Computed values

* tetragonal lithium zinc orthophosphate in I-4, tetragonal: r²SCAN hole effective mass (harmonic mean over directions) 2.795 m₀
* CrSi2-type tantalum digermanide, sheared by +1.5% between the [0001] and [1-100] axes: HSE computed E_gap 0.0 eV [measured: unstrained TaGe2 (C40, P6222): band gap = 0 eV (a metal, no gap)]
* monoclinic scandium orthophosphate in P21/c, monoclinic: r²SCAN+D3(BJ) cell volume per atom 9 Å3/atom [measured: ScPO4 (I41/amd): volume = 10.50 Å³/atom (diffraction)]
* rhombohedral CsLi2BiBr6 in R-3, rhombohedral: r²SCAN wavenumber of the lowest-lying optical phonon at the Brillouin zone centre (negative if imaginary) 30.48 cm⁻¹, one-third of the trace of the high-frequency dielectric tensor 3.030, zero-frequency electronic refractive index (directional average) 1.741, birefringence n_∥ − n_⊥ relative to the optic axis -0.189
* orthorhombic Hf2Ti2CN in Cmmm, orthorhombic: r²SCAN+SOC cell volume per atom 14 Å3/atom
* cubic Ca3MgSe4 in Pm-3m, cubic: GGA-PBEsol formation enthalpy -1.8 eV atom⁻¹
* Be3CdZn3Se7 in R3m: r²SCAN wavenumber of the lowest-lying optical phonon at the Brillouin zone centre (negative if imaginary) 27.79 cm⁻¹, orientation-averaged phonon thermal conductivity at 300 K 8.406 W m-1 K-1, 300 K lattice thermal conductivity (LTC) transverse to the c axis 10.14 W m-1 K-1, lattice thermal conductivity κ_L along c at 300 K 4.934 W m-1 K-1, κ_l,avg (300 K, no isotope scattering) 8.856 W m-1 K-1
* alpha-cristobalite SiO2 in P41212, +1% uniaxial strain along [001]: r²SCAN computed E_gap 6.3 eV [measured: unstrained SiO2 (amorphous, fused silica): band gap = 9.0 eV (298 K)]